PBE0 predicts that KH3Se2O6 in Pbcn has a unit cell dimension a of 16.446 Å, a unit-cell parameter b of 6.464 Å and a unit-cell parameter c of 6.471 Å.
optB86b-vdW gives rhombohedral CrBr3 a unit cell dimension a of 6.324 Å and a unit-cell parameter c of 18.248 Å. Experimentally, it has a = 6.302 Å (rhombohedral BiI3-type).
GGA-PBEsol gives intermetallic YFe3 in #166 a unit cell dimension a of 4.982 Å and a unit-cell parameter c of 23.826 Å. In the lab, YFe3 (R-3m) shows a = 5.133, c = 24.6 Å (PuNi3 type).
GGA-PBE gives Heusler TiRu2Si a unit cell dimension a of 5.997 Å. When TiRu2Si (Fm-3m) is measured, a = 5.96 Å (L2_1, powder, XRD Rietveld refinement).
HSE gives K2ReH9 (potassium rhenium hydride) in #189 a unit cell dimension a of 9.551 Å and a unit-cell parameter c of 5.579 Å. Experiment gives it a = 9.599, c = 5.549 Å (diffraction).
HSEsol predicts that defect chalcopyrite Ga2HgS4 has a unit cell dimension a of 5.517 Å and a unit-cell parameter c of 10.189 Å. Experimentally, it has a = 5.507, c = 10.23 Å (defect chalcopyrite, 298 K).
vdW-DF-cx gives wurtz-stannite CdCu2SiS4 a unit cell dimension a of 7.581 Å, a unit-cell parameter b of 6.408 Å and a unit-cell parameter c of 6.226 Å. In experiments on it, a = 7.609, b = 6.481, c = 6.249 Å (single crystal, 296 K, single-crystal XRD, on the paper's own axes).
r2SCAN+D3 gives PbAlO(BO3) in Pnma a unit cell dimension a of 6.935 Å, a unit-cell parameter b of 5.729 Å and a unit-cell parameter c of 8.048 Å. Experiment gives PbAlO(BO3) (Pnma) a = 6.921, b = 5.713, c = 8.021 Å (295 K, powder neutron diffraction, on the paper's own axes).